Calculated properties

Compound & Space group & Case & Functional & Remark & Result & measured \\
\hline
triclinic C$_{14}$H$_{12}$N$_{2}$O$_{4}$ & P$\bar{1}$, triclinic & at 6 GPa & rVV10 & - & V/N 7.5 A^3/atom & C14H12N2O4 (P-1) at ambient pressure: volume = 9.58 Å³/atom (150 K, diffraction) \\
K2PdTe2 & Cmc21 & - & DFT (PBEsol) & - & median optical excitation energy 2.812 eV & - \\
orthorhombic Cd$_{5}$Cu & Pmmm, orthorhombic & - & DFT (r2SCAN) & - & ΔH$_{f}$ 0.05 eV per atom & - \\
tetragonal AgCd$_{2}$AlTe$_{4}$ & I$\bar{4}$2m, tetragonal & - & MACE-MPA-0+D3(BJ) (machine-learned potential) & - & C$_{44}$ 19.09 GPa; Poisson's ratio (Voigt–Reuss–Hill average) 0.367; polycrystalline P-wave velocity 3.228 km s⁻¹; transverse acoustic velocity v$_{T}$ in polycrystalline form 1.478 km s⁻¹; Θ$_{D}$ (elastic) 155.3 K & - \\
Ta2In2C & R-3m & - & DFT (PBEsol) & - & ΔH$_{f}$ -0.36 eV per atom & - \\
trigonal Ta$_{3}$Nb$_{2}$MoC$_{6}$ & P3m1, trigonal & - & DFT (PBEsol) & - & V/N 10.8 A^3/atom & - \\
tetragonal Al$_{4}$NPAs$_{2}$ & P$\bar{4}$m2, tetragonal & - & GFN1-xTB (tight binding) & - & C$_{44}$ 28.84 GPa; Poisson's ratio (Voigt–Reuss–Hill average) 0.322; theoretical Vickers hardness (H$_{v}$, empirical model) 4.238 GPa; polycrystalline P-wave velocity 5.635 km s⁻¹; transverse acoustic velocity v$_{T}$ in polycrystalline form 2.890 km s⁻¹; Θ$_{D}$ (elastic) 363.1 K & - \\
trigonal NbMo$_{3}$S$_{2}$Se$_{6}$ & P3m1, trigonal & - & DFT (PBEsol) & doubtful: it includes the strain energy of another functional's geometry & ΔH$_{f}$ -0.80 eV per atom & - \\